InPd7 (space group Fm-3m) by LDA → formation energy -0.24 eV per atom
ordered Zr0.5Ti0.5O2 (space group C2), -3% equibiaxial strain in (001) by GW (G0W0@PBE) → theoretical smallest valence-to-conduction band gap at the same k-point 4.368 eV [measured: unstrained Zr0.5Ti0.5O2 (alloy, Pbcn): band gap 3.65 eV (diffuse reflectance at room temperature)]
F6GeLiRb (space group P312) by GGA-PBEsol → stiffness matrix element C33 45.21 GPa, stiffness matrix element C44 14.07 GPa, Poisson's ratio νH in the Hill approximation 0.293, polycrystalline longitudinal sound velocity 3.725 km s⁻¹, polycrystalline transverse sound velocity 2.015 km s⁻¹, Debye temperature ΘD from the average sound velocity 268.2 K
AlN (space group F-43m), +2.4% shear strain between [001] and [110] by MEAM (force field) (remark: without LO-TO splitting) → highest Γ-point phonon frequency 806 cm⁻¹ [measured: AlN (F-43m): highest zone-centre phonon 646 cm⁻¹ (film, infrared spectroscopic ellipsometry)]
ordered AgIn0.5Ga0.5S0.5Se1.5 (space group P1) by r2SCAN+D3(BJ)-ATM+SOC → cell volume per atom 25.1 Å^3/atom
ordered Sc0.6In0.2Ga0.2N (space group R3m) by r²SCAN (remark: without LO-TO splitting) → highest Γ-point phonon frequency 664 cm⁻¹
Cu2HgGeS2Te2 (space group C2), -1% biaxial strain in the (010) plane by PET-OMat-S (machine-learned potential) → total energy per atom referenced to zero strain 0.917 meV/atom, average of the two in-plane principal stresses (tension taken as positive) -0.609 GPa
L12 AgCu3, constrained to the PdCu3 lattice by GGA-PBEsol (remark: without LO-TO splitting) → highest Γ-point phonon frequency 255 cm⁻¹